First-principles data

tetragonal Ag₃Ru₄W [#139] was studied in r2SCAN+rVV10, where its volume equals 14.9 Å³ per atom. tetragonal FeMo₄ [#87] was studied in MACE-MPA-0 (machine-learned potential), where its shear modulus (Hill average) equals 87.17 GPa, its Young's modulus (Hill average) equals 232.9 GPa, its elastic constant C11 equals 356.8 GPa, its elastic constant C12 equals 183.3 GPa, its elastic constant C13 equals 171.1 GPa and its elastic constant C33 equals 362.8 GPa. Within r2SCAN meta-GGA, trigonal AsGa₆NP₄ [#156] is found to have a density of 4.563 g/cm³, a mean distance to the nearest neighbour of 2.267 Å, a lattice constant a of 3.777 Å, a lattice constant c of 18.60 Å and a mean distance from the Ga site to its first shell of neighbours of 2.316 Å. cubic ClN [#225] was studied in rev-vdW-DF2, where its formation energy equals 2.14 eV per atom. Within r2SCAN meta-GGA, rhombohedral Sn [#166] is found to have a volume of 27.2 Å³ per atom. As measured, Sn (I41/amd) has a volume of 27.05 Å³/atom (diffraction). tetragonal Co₄Cu₂NiRh [#123] was studied in r2SCAN+SOC, where its density of states within about 0.2 eV of the Fermi level equals 0.950 states/eV per atom, its largest spin moment on one atom equals 1.970 μB and its largest orbital moment on one atom, in size equals 0.082 μB. Within HSE06 hybrid DFT, monoclinic In₂MgSe₂Te₂ [#5] is found to have a density of 4.859 g/cm³, a mean distance to the nearest neighbour of 2.658 Å, a lattice constant a of 8.564 Å, a lattice constant b of 12.02 Å, a lattice constant c of 6.105 Å and a β of the conventional cell of 133.5 °. Within r2SCAN+D3(BJ)+SOC, Zn3Al4Ga [R-3m] (+2.4% shear strain between [1-100] and [11-20]) is found to have a density of states within about 0.2 eV of the Fermi level of 0.327 states/eV per atom, an energy relative to the unstrained cell of 0.673 meV/atom and a shear stress of 0.564 GPa. Within SevenNet-0 (machine-learned potential), tetragonal MoNb₃Ru₂ [#123] is found to have a formation energy of -0.21 eV per atom. Within rVV10, tetragonal BaCuTe₂ [#129] ((001)-plane biaxial strain: +0.5%) is found to have a density of states within about 0.2 eV of the Fermi level of 0.257 states/eV per atom. tetragonal CS₂ [#136] was studied in r2SCAN+rVV10+SOC (remark: doubtful), where its mean electron effective mass equals 1.14 electron masses. Within HSE06 hybrid DFT, MgZn6S6Se [R3m] (at 0.5 GPa) is found to have a change in volume of -0.666 %. orthorhombic Co₄SSe₂Te [#21] was studied in DFT (PBEsol), where its calculated band gap equals 0.00 eV. B2 RhAl [Pm-3m] (-2% biaxial strain in the (110) plane) was studied in TPSS, where its volume equals 13.0 Å³ per atom. ZrTiPd2 [P4/mmm] (-0.5% biaxial strain in the (001) plane) was studied in r2SCAN meta-GGA, where its lattice constant a equals 3.086 Å, its lattice constant c equals 7.116 Å, its density equals 8.624 g/cm³, its mean distance to the nearest neighbour equals 2.739 Å, its shortest distance from Zr to its first shell of neighbours equals 2.991 Å and its longest distance from Zr to its first shell of neighbours equals 3.086 Å. tetragonal Al₄Co₂Fe [#107] was studied in r2SCAN meta-GGA, where its bulk modulus equals 127 GPa. Nb3Au2 [I4/mmm] was studied in PET-OMAD-S (machine-learned potential), where its volume equals 17.2 Å³ per atom. Experiment gives it a volume of 17.34 Å³/atom (diffraction). rhombohedral Ba₂Pd₃ [#166] was studied in vdW-DF, where its density of states within about 0.2 eV of the Fermi level equals 0.169 states/eV per atom. Within DFT (PBEsol), monoclinic CoGe₂Ni₇Si₂ [#6] is found to have a volume of 11.0 Å³ per atom. Within DFT (PBEsol), tetragonal Cd₅OTe₄ [#119] (-2.4% [001] uniaxial strain) is found to have a hole mass (harmonic mean over directions) of 0.762 m_e, an energy relative to the unstrained cell of 1.307 meV/atom and a uniaxial stress, positive in tension of -0.584 GPa. rhombohedral Ba₃Pd₈Pt [#166] was studied in AM05 (remark: doubtful: it includes the strain energy of another functional's geometry), where its formation energy equals -0.46 eV per atom. Within DFT (PBEsol), Au7In2Ga2 [C2/m] (at 15 GPa) is found to have a lattice constant a of 9.443 Å, a lattice constant b of 9.270 Å, a lattice constant c of 4.813 Å, a density of 15.81 g/cm³, a mean distance to the nearest neighbour of 2.623 Å and a shortest distance from Au to its first shell of neighbours of 2.518 Å. Within r2SCAN meta-GGA, monoclinic Ge₇Pb₃Sn₆ [#6] (under an applied pressure of 1 GPa) is found to have a longest distance from Sn to its first shell of neighbours of 2.842 Å and a change in volume of -2.027 %. Within rSCAN, monoclinic GeHf₂O₈Zr [#8] (remark: doubtful: it includes the strain energy of another functional's geometry) is found to have a formation energy of -3.31 eV per atom.